At the SCAN level, BaMoPO6 (P312) shows a largest spin moment on one atom of 0.852 μB. At the WC level, tetragonal MnK₂CsO₄ (I4̄2m, no. 121) shows a theoretical band gap of 1.4 eV. According to SevenNet-l3i5 (machine-learned potential), tetragonal Al₂CuAgS₄ (I4̄2m, no. 121) (+1.5% biaxial strain in the (001) plane) has an energy relative to the unstrained cell of 2.190 meV/atom and a mean in-plane stress, positive in tension of 1.157 GPa. At the PET-OMat-S (machine-learned potential) level, rhombohedral LuLiS₂ (R3̄m, no. 166) (remark: without LO-TO splitting) shows a top optical phonon of 286 cm-1. When TaSe2 (R3m) at ambient pressure is measured, the band gap is 0 eV (a metal, no gap). According to rev-vdW-DF2, 3R-TaSe₂ (R3m, no. 160) (at 4 GPa) has a theoretical band gap of 0.0 eV. At the MACE-MPA-0 (machine-learned potential) level, orthorhombic RuMn₄Ge (Cmmm, no. 65) shows an energy of formation of -0.1 eV/atom. At the DFT-LDA level, triclinic C₆H₂Ga₂Cl₂O₄ (P1̄, no. 2) shows a volume of 12 Å³/atom. At the optB86b-vdW level, SnGeAs2 (I-42d) shows a density of states within about 0.2 eV of the Fermi level of 0.309 states/eV per atom. When unstrained GaAs (F-43m) is measured, the volume is 22.59 Å³/atom (diffraction). At the r²SCAN level, wurtzite GaAs (P6₃mc, no. 186) (+3% biaxial strain in the (11-20) plane) shows a volume of 24 Å³/atom. According to HSE, monoclinic TaCaO₂ (C2/m, no. 12) (on the lattice of CaVO2) has a theoretical band gap of 0.0 eV. At the SevenNet-l3i5 (machine-learned potential) level, Pb4HgSeTe4 (I4/mmm) shows a shear modulus (Hill average) of 17.84 GPa, a Young's modulus (Hill average) of 44.32 GPa, an elastic constant C11 of 55.23 GPa, an elastic constant C12 of 32.92 GPa, an elastic constant C13 of 0.59 GPa and an elastic constant C33 of 79.45 GPa. At the r²SCAN level, monoclinic Sc₃Te₂S₂ (C2/m, no. 12) shows a volume of 24 Å³/atom. At the HSE06+D3(BJ) level, trigonal Al₂Zn₂S₂Se₃ (P3̄m1, no. 164) shows a theoretical smallest direct gap of 1.707 eV. At the GGA-PBEsol level, BaLuAgS3 (Cmcm) (-0.5% biaxial strain in the (001) plane) shows a mean electron mass of 0.63 m_e. According to GGA-PBEsol, Ruddlesden-Popper SnSr₂O₄ (I4/mmm, no. 139) (at 6 GPa) has a hole mass (harmonic mean over directions) of 1.279 m_e. At the GGA-PBEsol level, tetragonal Y₅SiSe₄ (I4/m, no. 87) shows an energy of formation of -1.7 eV/atom. According to MACE-MPA-0 (machine-learned potential), cubic SnPtLi (F4̄3m, no. 216) has a lowest optical phonon at the zone centre (negative if imaginary) of 137.4 cm⁻¹. At the HSE level, cubic HfCs₂F₆ (Fm3̄m, no. 225) shows a theoretical smallest direct gap of 9.566 eV. According to r²SCAN, rhombohedral VFeSc₂O₆ (R3, no. 146) has a lattice constant a of 5.196 Å, a lattice constant c of 13.95 Å, a density of 4.472 g/cm³, a mean distance to the nearest neighbour of 1.985 Å, a shortest distance from O to its first shell of neighbours of 1.958 Å and a longest distance from O to its first shell of neighbours of 2.197 Å. According to GGA-PBEsol, BaSrCa2Se8 (P422) has a volume of 26 Å³/atom. According to GGA-PBEsol, orthorhombic Sn₂ZrHf₅Ge (Amm2, no. 38) has a volume of 21 Å³/atom. According to PET-OMAD-S (machine-learned potential), tetragonal TiRb₂ClBr₅ (I4mm, no. 107) has a volume of 31 Å³/atom. At the MACE-MPA-0 (machine-learned potential) level, MnHgSSe (P3m1) (remark: not the ground state) shows a lowest optical phonon at the zone centre (negative if imaginary) of 29.18 cm⁻¹. In the lab, GaFeO3 (orthorhombic Pc2_1n, Pna21) shows a saturation moment per atom of 0.09 μB (ceramic, 5 K, vibrating sample magnetometry). At the HSE level, hexagonal GaFeO₃ (P6₃/mmc, no. 194) (spins up-up-down-down) shows a net moment of 0.0 μB/atom.